- hexagonal RbScTe2 (P63/mmc, No. 194), +1.6% biaxial strain parallel to (0001), zero out-of-plane strain: r²SCAN calculated minimum direct energy gap 1.727 eV
- rhombohedral PtRu (R-3m, No. 166): HSE06 average volume per atom 14.1 Å3/atom
- ω-Nb (P6/mmm), +3% uniaxial strain along [1-100]: WC average volume per atom 18.1 Å3/atom; vs observed: unstrained Nb (Im-3m): volume 18.07 Å³/atom (diffraction)
- monoclinic CdTe5 (P2/m, No. 10): GGA-PBEsol mean bond length between the Cd site and its 6 nearest neighbours 2.992 Å
- tetragonal AgAsF4 (P4/mmm, No. 123): GGA-PBEsol (remark: doubtful) hole effective mass (harmonic mean over directions) 6.087 m_e
- tetragonal Ta4CoSi (I422, No. 97): vdW-DF-C09 (remark: doubtful: it includes the strain energy of another functional's geometry) ΔE_mix vs. I4/mcm Ta2Si and I4/mcm Ta2Co -32.02 meV atom⁻¹
- orthorhombic Co4CuAgAl2 (Cmmm, No. 65), (001) in-plane biaxial strain of +4.5%: mBEEF DOS within ~0.2 eV of EF 0.411 states/eV per atom, electron spin polarization in an energy window around EF -17.10 %, largest on-site spin moment 1.628 Bohr magnetons
- Ag2ZnGeTe4 (I-4): HSE06 heat of formation -0.28 eV atom⁻¹
- K2PtCl6-type rubidium hexachloroplumbate(IV), in the Rb2PoCl6 lattice: r²SCAN (remark: without LO-TO splitting) highest-frequency Γ mode without LO–TO splitting 274 cm-1
- B1 baria, (110) in-plane biaxial strain of +0.5%: HSE06 crystal density 5.987 g/cm³, average nearest-neighbor distance ⟨dNN⟩ 2.766 Å, shortest O nearest-neighbour distance 2.766 Å, maximum first-shell O–neighbour separation r_max 2.778 Å, lattice strain perpendicular to the (110) planes -0.350 %; vs observed: unstrained BaO (halite type, Fm-3m): density 6.02 g/cm³
- trigonal Mg3Zn3S5Se (P3m1, No. 156): PET-OMAD-S (machine-learned potential) average volume per atom 21.4 Å3/atom
- Ca2ZrMnO6 (Fm-3m): DD-PBE0 (remark: not the ground state) calculated band gap 3.35 eV